DFT-r2SCAN gives TaMoN (tantalum molybdenum nitride) in P4/nmm, no. 129 (-0.75% biaxial strain in the (110) plane) a unit cell dimension a of 3.075 Å, a c lattice constant of 7.777 Å, a ρ_calc of 13.14 g/cm³, a mean NN distance of 2.183 Å, a shortest Ta nearest-neighbour distance of 2.188 Å and a maximum distance from Ta to its first-shell neighbors of 2.252 Å. As measured, unstrained TaMoN (P4/nmm) has a = 3.081, c = 7.8 Å (diffraction). DFT-PBEsol predicts that CoNiGeSi in Pmc21 (-3% uniaxial strain along [001]) has a unit cell dimension a of 3.349 Å, a b of 5.754 Å, a c lattice constant of 5.082 Å, a ρ_calc of 7.406 g/cm³, a mean NN distance of 2.278 Å and a shortest Ge nearest-neighbour distance of 2.308 Å. rVV10 predicts that PbSnO2 (lead tin oxide) in Cmc2_1, no. 36 (at 3 GPa) has a unit cell dimension a of 4.807 Å, a b of 5.109 Å, a c lattice constant of 11.44 Å, a ρ_calc of 8.466 g/cm³, a mean NN distance of 2.189 Å and a shortest O nearest-neighbour distance of 2.120 Å. DFT (LDA) predicts that AuSbBr4 in P2/m, no. 10 (at 1 GPa) has a unit cell dimension a of 6.294 Å, a b of 3.942 Å, a c lattice constant of 6.774 Å, a ρ_calc of 6.322 g/cm³, a mean NN distance of 2.730 Å and a mean bond length between the Au site and its 6 nearest neighbours of 2.725 Å. DFT-r2SCAN predicts that ZrO2 in Pca21 (-1.2% uniaxial strain along [100]) has a unit cell dimension a of 5.224 Å, a b of 5.095 Å, a c lattice constant of 5.111 Å, a ρ_calc of 6.015 g/cm³, a mean NN distance of 2.073 Å and a shortest Zr nearest-neighbour distance of 2.043 Å. Measurements on ZrO2 (Pca21) find a = 5.26, b = 5.068, c = 5.077 Å (diffraction, on the paper's own axes). Measurements on unstrained ZrO2 (α, P21/c) find a density of 5.68 g/cm³. DFT-PBE gives Ca2ZrTiO6 (calcium zirconium titanium oxide) in P4/mmm, no. 123 a unit cell dimension a of 4.035 Å, a c lattice constant of 8.002 Å, a ρ_calc of 4.018 g/cm³ and a mean NN distance of 2.126 Å. DFT-PBEsol gives half-Heusler SnPtMn in F-43m, no. 216 (+1% biaxial strain in the (111) plane) a unit cell dimension a of 6.135 Å, a ρ_calc of 10.61 g/cm³, a mean NN distance of 2.640 Å, a shortest Mn nearest-neighbour distance of 2.636 Å, a maximum distance from Mn to its first-shell neighbors of 2.664 Å and a lattice strain perpendicular to the (111) planes of -1.187 %. Measurements on unstrained SnPtMn (F-43m) find a = 6.263 Å (diffraction). PBE+U predicts that the Gd-Pt-Sn compound GdPt2Sn2 in P4/nmm, no. 129 has a unit cell dimension a of 4.523 Å and a c lattice constant of 11.00 Å. r2SCAN+D3(BJ) gives NbW2ReS8 in Pmm2 (-1.6% biaxial strain in the (010) plane) a unit cell dimension a of 3.184 Å, a b of 12.02 Å, a c lattice constant of 5.465 Å, a ρ_calc of 7.169 g/cm³, a mean NN distance of 2.393 Å and a shortest W nearest-neighbour distance of 2.393 Å. DFT-PBE gives ordered In0.5Ga0.5N in R3m, no. 160 a unit cell dimension a of 3.394 Å, a c lattice constant of 16.73 Å, a ρ_calc of 6.343 g/cm³ and a mean NN distance of 2.016 Å. DFT (LDA) gives Zn3YPAs2 in P-6m2, no. 187 (+2.25% biaxial strain in the (11-20) plane) a unit cell dimension a of 4.444 Å, a c lattice constant of 10.52 Å, a ρ_calc of 4.392 g/cm³, a mean NN distance of 2.400 Å, a shortest Zn nearest-neighbour distance of 2.304 Å and a maximum distance from Zn to its first-shell neighbors of 2.626 Å. DFT-PBE predicts that TiTaSi4 in F222 (-1.5% biaxial strain in the (001) plane) has a unit cell dimension a of 4.747 Å, a b of 8.210 Å, a c lattice constant of 8.698 Å, a ρ_calc of 6.686 g/cm³, a mean NN distance of 2.554 Å and a shortest Ta nearest-neighbour distance of 2.597 Å. PBE+D3(BJ) predicts that InSe (indium selenide) in R3m, no. 160 (at 1.5 GPa) has a unit cell dimension a of 3.979 Å, a c lattice constant of 24.26 Å, a ρ_calc of 5.804 g/cm³ and a mean NN distance of 2.638 Å. Measurements on InSe (rhombohedral, R3m) at ambient pressure find a = 4.005, c = 24.96 Å (X-ray diffraction) and a density of 5.59 g/cm³. DFT-PBEsol gives Os2RbO6 beta-pyrochlore a unit cell dimension a of 10.15 Å, a ρ_calc of 7.146 g/cm³, a mean NN distance of 2.049 Å, a shortest O nearest-neighbour distance of 1.912 Å and a maximum distance from O to its first-shell neighbors of 1.912 Å. Measurements on it find a = 10.114 Å (β-pyrochlore). DFT-r2SCAN gives ordered NbW0.75Mo0.25 in Pm, no. 6 a unit cell dimension a of 2.798 Å, a b of 9.090 Å, a c lattice constant of 5.349 Å, a ρ_calc of 12.63 g/cm³, a mean NN distance of 2.763 Å and a conventional-cell β of 100.1 °. DFT-PBE predicts that Zr2Sr2OSe5 in Amm2, no. 38 (at 4.5 GPa) has a unit cell dimension a of 6.092 Å, a b of 6.986 Å, a c lattice constant of 11.41 Å, a ρ_calc of 5.258 g/cm³, a mean NN distance of 2.584 Å and a shortest Sr nearest-neighbour distance of 3.190 Å. DFT-PBEsol predicts that Co2Ni3Si10 in R-3m (+0.5% uniaxial strain along [0001]) has a unit cell dimension a of 3.770 Å, a c lattice constant of 46.53 Å, a ρ_calc of 5.000 g/cm³, a mean NN distance of 2.292 Å, a shortest Ni nearest-neighbour distance of 2.305 Å and a maximum distance from Ni to its first-shell neighbors of 2.381 Å. DFT-PBE gives Li2TaNbO6 (lithium tantalum niobium oxide) in R3, no. 146 (-1.2% biaxial strain in the (0001) plane) a unit cell dimension a of 5.187 Å, a c lattice constant of 14.51 Å, a ρ_calc of 5.656 g/cm³, a mean NN distance of 1.949 Å, a shortest Li nearest-neighbour distance of 2.110 Å and a maximum distance from Li to its first-shell neighbors of 2.316 Å. DFT-PBE gives 2H-Si0.5Ge0.5 (-4.5% uniaxial strain along [11-20]) a unit cell dimension a of 3.931 Å, a c lattice constant of 6.534 Å, a ρ_calc of 3.941 g/cm³, a mean NN distance of 2.380 Å, a shortest Si nearest-neighbour distance of 2.380 Å and a maximum distance from Si to its first-shell neighbors of 2.426 Å. DFT-PBE predicts that the Ti-Nb-Ru-Al compound TiNbRuAl in F-43m, no. 216 (at 2.5 GPa) has a unit cell dimension a of 6.305 Å, a ρ_calc of 7.124 g/cm³, a mean NN distance of 2.730 Å, a shortest Ti nearest-neighbour distance of 2.730 Å, a maximum distance from Ti to its first-shell neighbors of 2.730 Å and a volume strain ε_V of -1.417 %. DFT-r2SCAN gives ordered Ge0.75Si0.25 in P3m1, no. 156 (+0.75% biaxial strain in the (0001) plane) a unit cell dimension a of 3.985 Å, a c lattice constant of 12.96 Å, a ρ_calc of 4.581 g/cm³, a mean NN distance of 2.421 Å, a shortest Si nearest-neighbour distance of 2.393 Å and a maximum distance from Si to its first-shell neighbors of 2.428 Å. DFT-PBE predicts that BaZrFe4P4 in C2/m (-1.6% biaxial strain in the (100) plane) has a unit cell dimension a of 11.17 Å, a b of 3.785 Å, a c lattice constant of 7.660 Å, a ρ_calc of 6.237 g/cm³, a mean NN distance of 2.344 Å and a shortest Zr nearest-neighbour distance of 2.968 Å. DFT-PBE predicts that rock-salt LaAs in Fm-3m has a unit cell dimension a of 6.195 Å, a ρ_calc of 5.973 g/cm³, a mean NN distance of 3.098 Å and a minimum La–neighbor distance d_min of 3.098 Å. When it is measured, a = 6.13 Å (NaCl type (B1)). rev-vdW-DF2 predicts that SnO in Pmn21 has a unit cell dimension a of 3.365 Å, a b of 5.862 Å, a c lattice constant of 3.860 Å, a ρ_calc of 5.874 g/cm³, a mean NN distance of 2.149 Å and a minimum Sn–neighbor distance d_min of 2.149 Å. Measurements on SnO (tetragonal, P4/nmm) find a density of 6.45 g/cm³ (298 K).